Simulation summary

We ran HSE06@PBE on W2Mo2Se5Te3 (No. 156) (shear strain of +1.2% between the [11-20] and [1-100] directions) and found that its calculated smallest direct gap is 1.638 eV.

When GaSc3O6 (R3) (+2% biaxial strain in the (0001) plane) is calculated with HSE, the calculated band gap is 5.86 eV.

We ran r²SCAN on Ba2AsVO6 (No. 38) (remark: doubtful: the k-mesh, or the interpolation on it, may be too coarse) and found that its net moment is 0.07 μB per atom.

When Cd4SeTe3 (No. 156) (biaxial ε_∥ = +1%, (0001) plane) is calculated with PW91, the hole mass (harmonic mean over directions) is 0.137 m_e.

When MgZn2O3 (No. 36) ([010] axis strained uniaxially by -3%) is calculated with GGA-PBEsol, the energy relative to the unstrained cell is 3.876 meV/atom and the uniaxial stress, positive in tension is -3.287 GPa.

When BaCd2P2 (No. 164) is calculated with r²SCAN (remark: without LO-TO splitting), the top optical phonon is 258 cm⁻¹. As measured, it has a highest zone-centre phonon of 262 cm⁻¹ (powder, Raman).

We ran revPBE on hexagonal diamond tin (remark: doubtful) and found that its density of states within about 0.2 eV of the Fermi level is 0.047 states/eV per atom.

When SrZrO3 (SZO) (No. 74) (-2.4% (001) biaxial strain, out-of-plane dimension fixed) is calculated with GGA-PBEsol, the calculated band gap is 3.57 eV.